Calculated properties

Crystal, Space group, Functional, Volume [Å³ per atom], experiment
rhombohedral CaZnSi7P2, R3m, HSE06, 20.3, -
tetragonal AuGaTe2, P4_2/mbc, r2SCAN+rVV10, 27.4, -
monoclinic MnF2, C2/m, r2SCAN+U, 12.2, MnF2 (P42/mnm): volume = 13.10 Å³/atom (diffraction)
Mg3Zn5O8, P3m1, HSE06, 11.9, -